- Si2CN4 (P4_2/m, no. 84): HSE calculated electronic band gap 4.9 eV
- Hf2TiO6 (P21/c): HSE calculated electronic band gap 4.7 eV
- CdPbF4 (P4/mmm, no. 123): HSE calculated electronic band gap 4.6 eV
- LaMoO4Br (P-1): HSE calculated electronic band gap 3.2 eV
- TiCrTe2 (P-3m1, no. 164): r²SCAN calculated electronic band gap 0.0 eV
- GeSiP2 (R3m, no. 160): HSE calculated electronic band gap 1.1 eV
- HgSO4 (Cmcm): r2SCANh calculated electronic band gap 2.8 eV; vs expt.: HgSO4 (Pmn21): band gap 4.13 eV (298 K, UV-Vis-NIR transmittance)
- Fe2Li5N4 (I222, no. 23): r2SCAN+rVV10 calculated electronic band gap 0.3 eV
- Zr3Sc2CSb3 (P6_3/mcm, no. 193): r²SCAN calculated electronic band gap 0.0 eV
- BaTlI3 (R-3, no. 148): HSEsol calculated electronic band gap 4.0 eV
- CoRb2O3 (C2/m, no. 12): r2SCAN+U calculated electronic band gap 1.6 eV
- Mn2EuKO6 (P4/mmm, no. 123): HSE calculated electronic band gap 1.6 eV
- Fe2MnO2F4 (P-42_1m, no. 113): r2SCAN+U calculated electronic band gap 1.5 eV
- TlGdLi (P6_3/mmc, no. 194): GGA-PBE calculated electronic band gap 0.0 eV
- Hg4O2BrF (P-1, no. 2): HSE calculated electronic band gap 2.5 eV
- Li3BO3 (R3m, no. 160): PBE0 calculated electronic band gap 7.5 eV
- Pb3PF11 (P1, no. 1): LDA calculated electronic band gap 5.0 eV
- PmCl2F (C2/c, no. 15): HSE (remark: 4f levels left out) calculated electronic band gap 6.3 eV
- Al2S3 (P3m1, no. 156): r²SCAN calculated electronic band gap 2.4 eV; vs expt.: Al2S3 (wurtzite): band gap 4.1 eV (298 K)
- CaCsIBr2 (P4/mmm, no. 123): GGA-PBE calculated electronic band gap 4.1 eV
- Y3GaO6 (Cmc21): HSE calculated electronic band gap 5.5 eV; vs expt.: band gap 5.49 eV (powder, UV-visible absorption)
- NaSiH3 (R3m, no. 160): HSE calculated electronic band gap 3.2 eV
- Fe2BaO4 (R3, no. 146): r2SCAN+U calculated electronic band gap 3.7 eV
- SrLi4N2 (I4_1/amd, no. 141): HSE calculated electronic band gap 1.8 eV